Calculated properties

Q: What does r²SCAN give for CsCl-type YAg (nonmagnetic calculation)?
A: The E<sub>form</sub> is -0.32 eV per atom.
Measurements on YAg (Pm-3m) find a formation enthalpy of -53.6 kJ/mol.